Task: estimate the hybrid DFT (HSE06) result for monoclinic CuAlTeS (Cc).
Answer: calculated bandgap energy 2.49 eV

Task: estimate the hybrid DFT (HSE06) result for monoclinic cesium scandium selenide (CsSc₅Se₈) (C2/m).
Answer: calculated Eg (direct) 2.11 eV and calculated SOC-corrected band gap 1.82 eV

Q: What does DFT (r2SCAN) give for Pd (Fm-3m)?
A: The bulk modulus B is 184 GPa.
In the lab, it shows a bulk modulus of 193.1 GPa (fcc, 298 K, derived from single-crystal elastic constants).

Task: estimate the DFT (r2SCAN) result for zinc rhodium oxide spinel.
Answer: bulk modulus B 201 GPa

Task: estimate the DFT (r2SCAN) result for tetragonal MnFeCo₂ intermetallic (P4/mmm).
Answer: max. atomic moment 3.12 μB, μ_0M_s 2.30 T, spin polarization ratio at the Fermi energy (absolute value) 46 % and energy of the lowest non-ferromagnetic order relative to the ferromagnetic state 191.4 meV per magnetic atom

Q: What does DFT (r2SCAN) give for the (31-1) surface of Lu2MnSn2 (C2/m)?
A: The surface energy γ is 1.02 J/m².

Task: estimate the DFT (r2SCAN) result for C36 TiCo2 (P63/mmc) (remark: the magnetic order is undecided).
Answer: max. atomic moment 1.64 μB, μ_0M_s 0.62 T and spin polarization ratio at the Fermi energy (absolute value) 38 %

Task: estimate the DFT (r2SCAN) result for Cr (Pm-3n).
Answer: net magnetization 0.00 Bohr magnetons per atom

Task: estimate the r2SCAN+rVV10 result for rhombohedral bismuth indium telluride (BiInTe₂) (R3̄m).
Answer: volumetric mass density 7.33 g/cm3, E_hull (compound itself excluded from the hull) 44 meV/atom, cohesive energy 2.84 eV atom⁻¹ and DOS at the Fermi level 0.03 per eV per atom

Task: estimate the hybrid DFT (HSE06) result for KHCO2 (Cmcm).
Answer: calculated Eg (direct) 6.13 eV

Q: What does DFT (r2SCAN) give for orthorhombic titanium diphosphide (Pnma)?
A: The net magnetization is 0.00 Bohr magnetons per atom.

Task: estimate the DFT (r2SCAN) result for the (101̄3) face of hexagonal rhenium carbide (Re₂C) (P6₃/mmc).
Answer: surface energy γ 3.96 J/m²

Q: What does r2SCAN+rVV10 give for Heusler ScAg₂In?
A: The volume per atom is 18.9 Å³/atom.
As measured, it has a volume of 18.97 Å³/atom (diffraction).

Q: What does hybrid DFT (HSE06) give for Ag2PbGeS4 (Ama2)?
A: The calculated bandgap energy is 2.31 eV.
In the lab, Ag2PbGeS4 (Ama2) shows a band gap of 1.68 eV (orthorhombic).

Q: What does DFT (r2SCAN) give for L12 ZrRh₃?
A: The net magnetization is 0.00 Bohr magnetons per atom.

Q: What does DFT (r2SCAN) give for monoclinic Ag₂MgSiSe₃S (Cm)?
A: The volumetric mass density is 4.61 g/cm3, the E_hull (compound itself excluded from the hull) is 53 meV/atom and the cohesive energy is 3.47 eV atom⁻¹.

Q: What does DFT (r2SCAN) give for the (110) surface of MgBeTe2 (I-42d)?
A: The surface energy γ is 0.38 J/m².

Task: estimate the DFT (r2SCAN) result for zinc blende ZnS (F4̄3m).
Answer: bulk modulus B 79 GPa
Measurements on it find a bulk modulus of 77.1 GPa (sphalerite, 298 K, adiabatic, from single-crystal constants).

Task: estimate the DFT (r2SCAN) result for the (201) face of orthorhombic barium calcium germanide (BaCaGe) (Pnma).
Answer: surface energy γ 0.64 J/m²

Task: estimate the hybrid DFT (HSE06) result for monoclinic K₂LiBO₃ (C2).
Answer: calculated bandgap energy 5.52 eV

Q: What does hybrid DFT (HSE06) give for LaPtSb (F-43m)?
A: The calculated Eg (direct) is 0.78 eV.

Q: What does r2SCAN+rVV10 give for tetragonal rubidium calcium fluoride (Rb₂CaF₄) (I4/mmm)?
A: The volume per atom is 19.2 Å³/atom.

Task: estimate the DFT (r2SCAN) result for orthorhombic Mn₂Pd₃ intermetallic (Cmcm).
Answer: ΔEf -0.48 eV atom⁻¹

Task: estimate the DFT (r2SCAN) result for the (210) half-Heusler LiGaSi surface.
Answer: IP 3.74 eV

Task: estimate the DFT (r2SCAN) result for tetragonal In₂GeTe (I4̄2d).
Answer: ΔEf -0.25 eV atom⁻¹

Q: What does r2SCAN+U give for rhombohedral BaNi₃V₂O₈(OH)₂ (R3̄m)?
A: The volume per atom is 11.6 Å³/atom.
As measured, BaNi3V2O8(OH)2 (C2/m) has a volume of 11.60 Å³/atom (293 K, diffraction).

Task: estimate the DFT (r2SCAN) result for the (110) face of tetragonal indium tin selenide (In₂SnSe) (I4̄2d).
Answer: IP 4.72 eV

Q: What does DFT (r2SCAN) give for η-carbide-type Ti₄Cu₂O?
A: The shear elastic modulus is 88 GPa and the Young's modulus of elasticity is 225 GPa.

Q: What does DFT (r2SCAN) give for the (0001) face of trigonal titanium niobium indium nitride (Ti₃NbIn₂N₂) (P3m1)?
A: The surface energy γ is 1.84 J/m².

Q: What does hybrid DFT (HSE06) give for Cu₂FeO₂(BO₃) ludwigite?
A: The ΔEf is -1.50 eV atom⁻¹.

Q: What does DFT (r2SCAN) give for rhombohedral Sc₂SiTe (R3̄m)?
A: The bulk modulus B is 72 GPa.

Q: What does the RPA on formation and cohesion (on r2SCAN's orbitals) give for monoclinic Li₄Ca₂MgSi₂N₆ (C2/m)?
A: The atomisation energy per atom within the random phase approximation (RPA) is 4.27 eV atom⁻¹ and the random-phase-approximation (RPA) formation energy is -1.08 eV atom⁻¹.